First-principles data

- layered LiCoO2: DD-r²SCANH excess of the least direct gap over the band gap by DD-r2SCANH 0.08 eV
- I8 Pd1 Pt1 [#47]: HSE06 with spin-orbit coupling band gap by HSE06 with spin-orbit coupling 0.00 eV, inversion energy by HSE06 (negative if inverted) 0.13 eV, topological band gap by HSE06 0.00 eV
- Sb1 Sn2 Te1 [#123]: GGA-PBEsol volume 29.4 Å³ per atom
- Hg7 O36 Sr5 Ti12 [#44]: r²SCAN density 7.11 g/cm³, energy above competing phases 36 meV/atom, cohesive energy 5.51 eV/atom
- Cu2 P2 Zr1 [#164]: r²SCAN formation energy -0.78 eV per atom
- ZrSiTe [P4/nmm]: r²SCAN, from the optical spectrum plasma energy of the free electrons 3.49 eV
- As2 S13 Zn10 [#8]: r²SCAN+rVV10 formation energy -0.77 eV per atom
- LiHfF5 [C2/c]: r²SCAN volume 14.8 Å³ per atom
- Ag1 Na1 Se4 Y2 [#10]: HSE calculated band gap 2.45 eV
- Bi1 Ca2 Te4 Tl1 [#65]: derived from perturbation theory for the dielectric response (r²SCAN) largest principal refractive index 3.94, mean Born charge of Tl 2.98 e
- In1 Li7 [#225]: r²SCAN formation energy -0.14 eV per atom
- S4 Ta1 W1 [#25]: rev-vdW-DF2 density 6.74 g/cm³, energy above competing phases 37 meV/atom, states at Fermi level 0.42 per eV per atom
- Ag2 Sc2 Tc1 [#123]: r²SCAN (remark: the magnetic order is undecided) largest atomic moment 0.63 μB, magnetisation 0.00 T, size of the spin polarisation at Fermi level 0.0 %, lead of parallel spins over the best other order -1 meV per magnetic atom
- Na4 P2 Sr1 [#166]: DD-RSH-CAM with spin-orbit coupling calculated excess of the least direct gap over the band gap by DD-RSH-CAM 0.02 eV
- Pd1 S1 Se1 [#14]: r²SCAN+rVV10 volume 20.6 Å³ per atom
- Ga1 H1 O2 [#11]: r²SCAN+rVV10 magnetic moment 0.00 μB per atom
- HfTiH3 [Cmme]: r²SCAN highest vibration at Γ, without the longitudinal shift 1416 cm⁻¹, lowest optical vibration 118 cm⁻¹, frequency of H in step with its own copies 1264 cm⁻¹
- Au1 Mn2 Zn1 [#225]: r²SCAN volume 15.5 Å³ per atom
- Ba1 Cu3 Te3 [#129]: r²SCAN energy above competing phases 130 meV/atom, states at Fermi level 0.09 per eV per atom
- In1 Te1 [#12]: r²SCAN+rVV10 electron effective mass 0.27 electron masses; vs lab value: In1 Te1 (tetragonal, I4/mcm): electron mass = 0.09 m_e
- O2 Te1 [#62]: r²SCAN magnetic moment 0.00 μB per atom
- cubic K2SiH6 [#225]: r²SCAN with independent particles and r²SCAN's gap, where absorption reaches 1 per μm (remark: by direct transitions alone, 1.40 eV above the indirect gap) photon energy at which absorption reaches 1 per μm 3.93 eV
- F4 Hg1 Sb1 [#1]: r²SCAN calculated least direct gap 3.17 eV
- Os1 S1 Sb1 [#14]: r²SCAN, on the structure from r²SCAN electronic permittivity in r2SCAN 16.19
- CaY2Te7 [Cmmm]: r²SCAN+rVV10 magnetic moment 0.00 μB per atom
- fluorite-type LaH2 [Fm-3m]: GGA-PBEsol rise of the phonon-limited resistivity with temperature at 300 K 0.39 % per K, product of density and phonon-limited resistivity at 300 K 81.9 μΩ cm g/cm³
- B2 H6 Sr1 [#160]: HSE calculated band gap 5.64 eV
- As3 H7 O18 Si1 Ta2 [#1]: r²SCAN static dielectric constant 11.7
- Rb2S2 [Immm]: r²SCAN+rVV10 volume 36.4 Å³ per atom; vs lab value: Rb2S2 (R-3m): volume = 39.38 Å³/atom (diffraction)
- Ir2 Y3 [#148]: r²SCAN root-mean-square Fermi velocity 2.67 10⁵ m/s
- NaLi3I4 [R-3m]: r²SCAN+rVV10 formation energy -1.39 eV per atom
- B6 C3 Nb7 [#65]: PBEsol, Reuss's bound at 300 K Reuss bulk modulus at 300 K by PBEsol 288.6 GPa